Computed values

Y5Pt2O12 (C2/m) / r2SCAN meta-GGA / bulk modulus: 161 GPa
Mg2InN (No. 194) / r2SCAN meta-GGA / bulk modulus: 66 GPa
Ca2PtGe3 (P6/mmm) / r2SCAN meta-GGA / bulk modulus: 70 GPa
PdGa2 (Fm-3m) / r2SCAN meta-GGA / bulk modulus: 111 GPa
Sr5CaO6 (No. 12) / r2SCAN meta-GGA / bulk modulus: 96 GPa
CrVO4 (No. 12) / r²SCAN+U / bulk modulus: 157 GPa [lab value: CrVO4 (orthorhombic CrVO4-type (phase III), Cmcm): bulk modulus = 63 GPa (300 K, high-pressure powder XRD)]
normal spinel MgIn2O4 / r²SCAN+rVV10 / bulk modulus: 151 GPa
La6FeSn2 (No. 225) / r2SCAN meta-GGA / bulk modulus: 40 GPa
ScInO3 (No. 185) / r2SCAN meta-GGA / bulk modulus: 172 GPa
LaCo5Ge3 (No. 62) / r2SCAN meta-GGA / bulk modulus: 115 GPa
Ba2CuSi2O7 (No. 113) / r²SCAN+U / bulk modulus: 93 GPa
Y4GeTe3 (No. 166) / r2SCAN meta-GGA / bulk modulus: 64 GPa
sillimanite (Al2SiO5) / r²SCAN+rVV10 / bulk modulus: 176 GPa [lab value: bulk modulus = 171 GPa (sillimanite, with K' = 4)]
Sc8Se3S4 (No. 12) / r2SCAN meta-GGA / bulk modulus: 88 GPa
Zr2Co2Pb (No. 65) / r2SCAN meta-GGA / bulk modulus: 109 GPa
Na3Zn2SbO6 (No. 12) / r2SCAN meta-GGA / bulk modulus: 113 GPa
AuAl (No. 62) / r2SCAN meta-GGA / bulk modulus: 116 GPa
AgCu2TaSe4 (No. 111) / r²SCAN+rVV10 / bulk modulus: 34 GPa
M'-LuTaO4 (No. 13) / r2SCAN meta-GGA / bulk modulus: 135 GPa
P2Te3 (No. 166) / r²SCAN+D4 / bulk modulus: 35 GPa
LuAgTe2 (No. 156) / r2SCAN meta-GGA / bulk modulus: 48 GPa
SrPtZn (No. 62) / DFT-LDA / bulk modulus: 85 GPa
MgCd2Se3 (Imm2) / r2SCAN meta-GGA / bulk modulus: 51 GPa
B2 PdCu (No. 221) / r2SCAN meta-GGA / bulk modulus: 174 GPa
Sr3Bi2O (No. 63) / r2SCAN meta-GGA / bulk modulus: 37 GPa
PbTi2O6 (No. 60) / r2SCAN meta-GGA / bulk modulus: 187 GPa
Zn3Al2Te6 (No. 146) / r²SCAN+rVV10 / bulk modulus: 39 GPa
rhombohedral GaF3 / r2SCAN meta-GGA / bulk modulus: 43 GPa [lab value: bulk modulus = 28 GPa (powder, angle-dispersive X-ray diffraction up to 10 GPa)]
TiV(PO4)2 (No. 146) / r²SCAN+U / bulk modulus: 142 GPa
Nd5AsSe4 (Immm) / r2SCAN meta-GGA / bulk modulus: 78 GPa
calcite-type MgCO3 / r²SCAN+U / bulk modulus: 117 GPa [lab value: bulk modulus = 103 GPa (magnesite, powder, K0' = 4, high-pressure X-ray diffraction)]
Bi2Te (No. 164) / r²SCAN+rVV10 / bulk modulus: 35 GPa